monoclinic Mn6Fe17O32 in P2/m | r2SCAN+U | formation energy per atom: -1.73 eV/atom
monoclinic AgAuF2 in C2/m | r2SCAN+rVV10 | V/N: 14.7 A^3/atom
monoclinic ZnTi2Te4 in Cm | PBEsol+DMFT at 600 K with a fixed double counting, paramagnetic | paramagnetic DMFT band gap: 0.0 eV | mass enhancement m*/m from DFT+DMFT: 1.72 | γ_DMFT per f.u.: 33.8 mJ/(mol K²) | maximum DMFT instantaneous local moment √⟨m_z²⟩: 1.71 μ_B | largest persistent on-site moment along one axis in the paramagnetic DMFT solution: 0.66 μ_B
monoclinic NaLiTi2H2F12 in C2/c | r2SCAN meta-GGA | volumetric mass density: 2.44 g/cm³ | energy above the lowest-energy combination of other phases: 19 meV atom⁻¹ | cohesive energy: 4.63 eV/atom
orthorhombic NiB in Cmcm, (110) facet, spin-restricted | r2SCAN meta-GGA | surface energy per unit area: 2.05 J/m²
Na3Li2Fe3Zr2Ti2O15 in P321 | HSE06 hybrid DFT | computed Eg: 3.14 eV
TcMn4Os3 in P-6m2 | r2SCAN meta-GGA | magnetic moment: 0.00 μ_B/atom
hexagonal Mo2MnIr9 in P63/mmc | r2SCAN+rVV10 | magnetic moment: 0.29 μ_B/atom
CaMn4C4 in I4/m | r2SCAN meta-GGA | formation energy per atom: -0.01 eV/atom
orthorhombic CaCr2O4 in Pmmn | r2SCAN+U | maximum local magnetic moment: 2.43 μ_B | saturation magnetization: 0.00 T | energetic preference for ferromagnetism over the lowest-lying alternative ordering: -42 meV per magnetic atom [lab value: CaCr2O4 (Pnma): ordered moment 2.88 μB (for Cr, 1.5 K, neutron powder diffraction)]
GaHfN2 in P63mc | r2SCAN meta-GGA | V/N: 12.0 A^3/atom
monoclinic VSiF7 in P21/m | r2SCAN+U+rVV10 (remark: the magnetic order is undecided) | maximum local magnetic moment: 1.55 μ_B | saturation magnetization: 0.22 T | energetic preference for ferromagnetism over the lowest-lying alternative ordering: 0.0 meV per magnetic atom
rhombohedral MnCN2 in R-3m | the RPA on a second structure type (on r2SCAN's orbitals) | chalcopyrite-phase relative energy from the random phase approximation (RPA): 447 meV atom⁻¹ | unsigned energy difference vs. the chalcopyrite structure (RPA): 447 meV atom⁻¹
Mg3Co2Zn in Fd-3m | r2SCAN+rVV10 | formation energy per atom: 0.03 eV/atom
orthorhombic Bi2IrVTe6 in Pmn21 | r2SCAN+rVV10 | volumetric mass density: 8.17 g/cm³ | energy above the lowest-energy combination of other phases: 81 meV atom⁻¹ | cohesive energy: 3.55 eV/atom | Fermi-level density of states: 0.13 per eV per atom
hexagonal AlAsO4 in P-62c, (11-20) facet | r2SCAN+rVV10 | surface energy per unit area: 0.10 J/m²
orthorhombic ZnHfF6 in Pmn21, spin-restricted | r2SCAN meta-GGA | formation energy per atom: -3.48 eV/atom
tetragonal AuInGa2O6 in I4/mcm | r2SCAN meta-GGA | V/N: 11.0 A^3/atom
tetragonal LaGaO2 in P4/nmm | r2SCAN meta-GGA | V/N: 17.2 A^3/atom
Ti2Pt3Ag in C2/m | r2SCAN meta-GGA | formation energy per atom: -0.80 eV/atom
monoclinic SrSnNbN3 in P21/c | r2SCAN+rVV10 | volumetric mass density: 5.86 g/cm³ | energy above the lowest-energy combination of other phases: -24 meV atom⁻¹ | cohesive energy: 5.38 eV/atom
orthorhombic SrHfPtAu2 in Pmmm | r2SCAN meta-GGA | formation energy per atom: -0.74 eV/atom
tetragonal Ga2O3 in I-4m2 | the learned potential PET-MAD, at its own relaxed structure and not DFT's | volume after relaxation with a machine learning potential: 10.45 A^3/atom | MLIP formation energy (MLIP-relaxed structures): -1.939 eV/atom | ΔE_MLIP vs. competing phases (all phases MLIP-relaxed): 153 meV atom⁻¹ [lab value: Ga2O3 (C2/m): volume 10.44 Å³/atom (273 K, diffraction), formation enthalpy -1080 kJ/mol (298 K)]
orthorhombic TiSbO2 in Pmc21 | r2SCAN+U+rVV10 | formation energy per atom: -2.43 eV/atom
tetragonal ScCr2Zn in P4/nmm, compare: mixture | RPBE | V_RPBE: 15.96 A^3/atom | formation energy computed using the RPBE functional: -0.051 eV/atom | largest magnetic moment on any atom in GGA-RPBE: 2.32 μ_B
triclinic BaV2O2F8 in P-1 | derived from DFT (r2SCAN) | r2SCAN mean-field band gap underlying one-shot GW: 3.92 eV
orthorhombic ScBO3 in Cmcm | derived from r2SCAN and from AFQMC on cohesion (with the RPA's size correction) | volume-normalised AFQMC cohesive energy: 0.663 eV/Å³
orthorhombic Ba2Ir2S5 in Pca21 | r2SCAN meta-GGA | formation energy per atom: -1.31 eV/atom
wurtzite LiBr, type: rock salt | the RPA on a second structure type (on r2SCAN's orbitals) | RPA total energy of the NaCl-type polymorph relative to this structure: 4 meV atom⁻¹
tetragonal MnFeSi5 in P4/nmm | r2SCAN meta-GGA | volumetric mass density: 4.54 g/cm³ | energy above the lowest-energy combination of other phases: 126 meV atom⁻¹ | cohesive energy: 4.56 eV/atom | Fermi-level density of states: 0.27 per eV per atom
tetragonal Ac2CoN2 in I4/mmm | DFT (PBEsol) | formation energy per atom: -0.92 eV/atom
trigonal CaPtOF2 in P-3m1 | r2SCAN meta-GGA | volumetric mass density: 6.70 g/cm³ | energy above the lowest-energy combination of other phases: 306 meV atom⁻¹ | cohesive energy: 4.91 eV/atom | Fermi-level density of states: 0.26 per eV per atom